Calculated properties

Task: estimate the PBE0 result for Ni₃SeO₆ (R3) (in the unit cell of Ni₃TeO₆).
Answer: maximum spin magnetic moment on a single atom 1.705 μB

Task: estimate the PBE+U result for cesium nickel fluoride (CsNiF₄) (P4/n).
Answer: maximum spin magnetic moment on a single atom 1.180 μB

Q: What does PBE give for vanadium aluminum oxide (VAlO₃) (R3c) (spins antiparallel between neighbouring (101̄0) planes)?
A: The maximum spin magnetic moment on a single atom is 1.430 μB and the energy relative to the ferromagnetically initialized configuration is 48.28 meV per V atom.

Task: estimate the PBE result for MnSbSe₂I (C2/m) (+1.5% isotropic strain within the (001) plane).
Answer: maximum spin magnetic moment on a single atom 4.321 μB, energy relative to the unstrained structure 2.293 meV/atom and mean in-plane stress (negative in compression) 0.876 GPa

Task: estimate the PBE result for barium cobalt silicide (Ba₂CoSi₃) (Fddd).
Answer: maximum spin magnetic moment on a single atom 1.050 μB

Q: What does PBE give for LiAsCr₄O₈ (Imm2)?
A: The maximum spin magnetic moment on a single atom is 2.669 μB.

Task: estimate the PBE result for vanadium manganese oxide (VMnO₃) (R32).
Answer: maximum spin magnetic moment on a single atom 4.010 μB

Q: What does HSEsol give for molybdenum tin sulfide (MoSn₃S₈) (R3̄m) (remark: not the ground state)?
A: The maximum spin magnetic moment on a single atom is 1.288 μB.

Q: What does r2SCAN give for PtFe₆Ge₂O₉ (I4̄2m)?
A: The maximum spin magnetic moment on a single atom is 3.740 μB.

Q: What does PBEsol give for lithium vanadium fluoride (LiVF₃) (R3̄) ((0001)-plane biaxial strain: -4.5%, cell clamped out of plane)?
A: The maximum spin magnetic moment on a single atom is 1.631 μB and the mean in-plane stress (negative in compression) is -7.232 GPa.

Q: What does PBE give for a free-standing 2D crystal of CrGeTe₃?
A: The maximum spin magnetic moment on a single atom is 2.970 μB.

Q: What does r2SCAN give for copper chromium oxide (Cu₂Cr₃O₇) (P2₁/m)?
A: The maximum spin magnetic moment on a single atom is 2.760 μB.

Task: estimate the RPBE result for potassium cobalt selenide (K₂CoSe₂) (Ibam) (spins antiparallel between neighbouring (001) planes).
Answer: maximum spin magnetic moment on a single atom 1.939 μB

Q: What does HSEsol give for neodymium oxide (NdO₂) (Fm3̄m) (external pressure of 4 GPa)?
A: The maximum spin magnetic moment on a single atom is 2.579 μB.

Q: What does HSE06 give for iron zirconium tungsten oxide (Fe₂ZrWO₈) (Amm2) (remark: not the ground state)?
A: The maximum spin magnetic moment on a single atom is 3.863 μB.

Task: estimate the revPBE result for a free-standing 2D crystal of vanadium sulfide (VS₂).
Answer: maximum spin magnetic moment on a single atom 0.906 μB

Q: What does PBE give for Mn2SeTe (R3m) (spins ferromagnetic)?
A: The maximum spin magnetic moment on a single atom is 4.298 μB.

Task: estimate the PBEsol result for BaSrFeBiO₆ (F4̄3m) ((001)-plane biaxial strain: +3.6%, cell clamped out of plane) (remark: not the ground state).
Answer: maximum spin magnetic moment on a single atom 2.548 μB and mean in-plane stress (negative in compression) 9.560 GPa

Task: estimate the PBE+U result for Na4Ti3Cr2O12 (P1).
Answer: maximum spin magnetic moment on a single atom 2.250 μB

Task: estimate the PBEsol result for ilmenite-type MnNiO₃.
Answer: maximum spin magnetic moment on a single atom 2.449 μB
Measurements on it find an ordered moment of 2.2 μB (for Mn, neutron diffraction).

Task: estimate the PBE+U result for magnesium chromium oxide (MgCr₇O₁₂) (Im3̄).
Answer: maximum spin magnetic moment on a single atom 3.060 μB

Q: What does HSE06 give for neodymium nickel oxide (Nd₂NiO₄) (Fmmm)?
A: The maximum spin magnetic moment on a single atom is 2.876 μB.
Experiment gives Nd2NiO4 (low-temperature tetragonal (LTT) Ruddlesden-Popper, P42/ncm) an ordered moment of 3.2 μB (powder, for Nd, 1.5 K, earlier experiment).

Q: What does LDA+U give for potassium chromium oxide (KCr₃O₈) (C2/m) (spins antiparallel between neighbouring (010) planes)?
A: The maximum spin magnetic moment on a single atom is 2.014 μB.

Task: estimate the PBE+U result for lutetium chromium oxide (LuCrO₃) (R3̄c).
Answer: maximum spin magnetic moment on a single atom 2.584 μB
In the lab, LuCrO3 (Pnma) shows an ordered moment of 2.51 μB (for Cr, 4.2 K).